Calculated properties

Q: What does HSE give for K2GeCl6 (No. 87) (remark: doubtful)?
A: The theoretical max. energy gap near E_F is 3.394 eV.

Task: estimate the DD-PBE0 result for a neutral vacant aluminum site (VAl) in TiAl2Cl8 (No. 15) (44-atom cell) (remark: doubtful).
Answer: theoretical max. energy gap near E_F 2.577 eV

Q: What does r2SCANh give for Mg2CdS2Se (No. 36)?
A: The theoretical max. energy gap near E_F is 3.536 eV and the theoretical occupied-unoccupied gap is 3.536 eV.

Task: estimate the DFT-LDA result for substitutional sulfur on the bromine site (SBr) in RbZn2BO3Br2 (No. 155) (1 in 8) (remark: doubtful: the run may have ended in a false, metastable or unconverged electronic or spin state).
Answer: theoretical max. energy gap near E_F 2.900 eV and theoretical occupied-unoccupied gap 0.000 eV
In experiments on undoped RbZn2BO3Br2 (R32), the optical gap is 5.79 eV (UV absorption edge).

Task: estimate the PBE0-1/3 result for a neutral P interstitial in Ca3BPO3 (P63/mmc) (48-atom cell) (remark: doubtful).
Answer: theoretical max. energy gap near E_F 2.272 eV

Q: What does HSE give for substitutional oxygen on the sulfur site (OS) (next to 2 Ag and 2 Ge) in Ag2GeS3 (No. 8) (1 in 18)?
A: The theoretical max. energy gap near E_F is 1.766 eV and the theoretical occupied-unoccupied gap is 1.766 eV.
Measurements on undoped Ag2GeS3 (Cmc21) find a band gap of 1.98 eV (optical absorption edge).

Q: What does HSE give for a neutral vacant strontium site (VSr) in SrScCuTe3 (No. 11) (24-atom cell)?
A: The theoretical max. energy gap near E_F is 0.768 eV and the theoretical occupied-unoccupied gap is 0.000 eV.

Task: estimate the TASK result for a neutral vacant lead site (VPb) in Pb2CdS3 (No. 71) (30-atom cell).
Answer: theoretical max. energy gap near E_F 1.828 eV and theoretical occupied-unoccupied gap 0.000 eV

Task: estimate the rVV10 result for NbOCl2Br (No. 5).
Answer: theoretical max. energy gap near E_F 2.198 eV and theoretical occupied-unoccupied gap 2.198 eV

Q: What does GGA-PBEsol give for substitutional silver on the cadmium site (AgCd) in CdZn2S3 (No. 44) (1 in 5)?
A: The theoretical max. energy gap near E_F is 1.458 eV and the theoretical occupied-unoccupied gap is 0.000 eV.

Q: What does HSE give for K4Hf5O12 (No. 164)?
A: The theoretical max. energy gap near E_F is 4.730 eV and the theoretical occupied-unoccupied gap is 4.730 eV.

Q: What does r²SCAN give for substitutional strontium on the potassium site (SrK) in KCaClBr2 (No. 63) (1 in 6)?
A: The theoretical max. energy gap near E_F is 5.063 eV and the theoretical occupied-unoccupied gap is 0.000 eV.

Q: What does SCAN+rVV10 give for CuInAl4O8 (No. 216)?
A: The theoretical max. energy gap near E_F is 1.199 eV and the theoretical occupied-unoccupied gap is 0.202 eV.

Q: What does HSE give for SrBi2O4 (No. 12)?
A: The theoretical max. energy gap near E_F is 3.733 eV and the theoretical occupied-unoccupied gap is 3.733 eV.

Q: What does HISS give for a neutral vacant nickel site (Va_Ni) in Ni2VPO7 (No. 8) (33-atom cell)?
A: The theoretical max. energy gap near E_F is 2.478 eV, the theoretical occupied-unoccupied gap is 2.478 eV, the net spin magnetisation per cell is 8 Bohr magnetons and the maximum site-projected spin moment is 1.798 Bohr magnetons.

Q: What does DSH give for GaAl5As3Sb3 (No. 6)?
A: The theoretical max. energy gap near E_F is 1.541 eV and the theoretical occupied-unoccupied gap is 1.541 eV.